Simulation summary

We ran r²SCAN+rVV10 on Cd2SbAs3 [C2] and found that its volume is 26.3 Å³/atom.
We ran HSE on beryllium phosphide (Be3P2) [No. 122] and found that its p-type Fermi surface complexity factor calculated with the HSE06 hybrid functional is 1.4, its smallest eigenvalue of the HSE06 hole effective mass tensor is 0.35 m0, its largest principal hole effective mass (HSE06) is 0.37 m0, its HSE06 minimum direct VB1–VB2 splitting near the VBM is 0.04 eV, its assured HSE06 complexity factor for holes is 1.4 and its assured m*_DOS,h (HSE06) is 0.46 m0.
When CrB4O6N [No. 186] (temperature: 300, grain: 20) is calculated with r²SCAN+U, the r2SCAN+U BTE 4ph share of heat-carrying phonon scattering at T = 300 K is 2.4 % and the r2SCAN+U BTE phonon MFP at 50% thermal conductivity accumulation at 300 K is 269.1 nm.
When TiBeSi [No. 194] is calculated with r²SCAN, the theoretical VBM–CBM gap is 0.00 eV.
We ran HSE on molybdenum triiodide (MoI3) [No. 59] and found that its theoretical VBM–CBM gap is 2.53 eV.
We ran HSE06+D3 on GeAsSe [No. 52] and found that its volume is 24.0 Å³/atom. Measurements on it find a volume of 24.94 Å³/atom (diffraction).
When TiW3O8 [Pm] is calculated with r²SCAN+U, the theoretical density is 9.27 g/cm³.
When ZnAl2Te4 [I-4] is calculated with r²SCAN, the ΔH_f is -0.58 eV per atom.
We ran r²SCAN+rVV10 on MoB2S4 [P-3m1] and found that its K_0 is 57 GPa.
We ran r²SCAN on CsPO3 [P-421c] and found that its magnetic moment is 0.00 μB per atom.
We ran r²SCAN+rVV10, for the best-conducting or the mean polarisation on LiNiGa2 [No. 123] (remark: above a zero of ε1 at 1.32 eV that is too damped to count) and found that its lowest plasmon excitation energy (polarization-averaged or polarized along the best-conducting direction) is 15.08 eV.
When Cd4TeSeS2 [No. 121] is calculated with PBEsol, with HSE06's band energies, the ρ_acoustic/ρ_total for holes, to the nearest 5% is 5 %, the hole transport lifetime τ_tr is 28 fs, the μ_h along c (tetragonal, trigonal or hexagonal) is 47 cm²/Vs, the hole mobility along the highest-mobility axis (full matrix elements) is 83 cm²/Vs, the thermopower magnitude at a hole density of 10¹⁸ cm⁻³ from the same model is 410 uV/K and the m*_DOS,h (HSE06 bands) is 0.58 m0.
We ran rev-vdW-DF2 on γ-nitrogen and found that its ΔH_f is -0.05 eV per atom.
We ran r²SCAN on Ag5Zn3Al3 [No. 160] and found that its root-mean-square Fermi speed ⟨v_F²⟩^(1/2) is 10.22 10⁵ m/s, its plasma energy along the a direction is 5.95 eV, its plasma frequency ω_p along b is 5.95 eV and its Drude plasma frequency for E ∥ c is 6.46 eV.
When BeGaNS [Pca21] is calculated with HSE, the smallest HSE06 direct gap between the first and second conduction bands near the band edge (up to 5 eV) is 0.91 eV.
We ran r²SCAN on radium oxide (RaO) [No. 194] (temperature: 300) and found that its c-axis lattice thermal conductivity at 300 K from the Boltzmann transport equation with r2SCAN is 4.03 W/mK.